According to PBE+D3(BJ), GaB5N4P2 (Cm) has a calculated direct band gap of 1.408 eV.
According to LDA, WMo3Te8 (Pmm2) (+2% biaxial strain in the (010) plane, other dimensions held) has a calculated direct band gap of 0.775 eV.
At the GW (G₀W₀@PBE) level, HfSSe (P3m1, #156) shows a calculated direct band gap of 2.427 eV.
According to HSE03, ILaS₄Sc₂ (P4/mmm, #123) has a calculated direct band gap of 1.333 eV.
At the LDA level, ZrS2 (P42/nmc) shows a calculated direct band gap of 0.748 eV.
At the r2SCAN level, AsGa₃Sb₂ (P3m1, #156) ((0001)-plane biaxial strain: +3%, cell clamped out of plane) (remark: doubtful: the gap is so narrow that the bands may be crossed or inverted) shows a calculated direct band gap of 0.026 eV.
At the AM05+U level, Ge₂N₂O (Cmc2₁, #36) shows a calculated direct band gap of 2.673 eV.
According to PBE, hexagonal GaInO₃ has a calculated direct band gap of 2.047 eV. As measured, GaInO3 (β-Ga2O3 type, C2/m) has a band gap of 3.3 eV (approximate).
At the HSE06@PBE level, cubic AlLaO₃ (biaxial ε_∥ = -3%, (110) plane) shows a calculated direct band gap of 4.907 eV. When unstrained AlLaO3 (R-3c) is measured, the band gap is 5.6 eV (single crystal, optical measurement).
At the PBE0@PBE level, Ge₃Si₅ (Cm, #8) shows a calculated direct band gap of 2.027 eV.
According to LDA, a two-dimensional crystal of GeSe has a calculated direct band gap of 0.776 eV.
At the HSE06@PBE level, Mg₃O₄Zn (Cmmm, #65) (uniaxially strained by -2.4% along [010], zero transverse strain) shows a calculated direct band gap of 5.235 eV.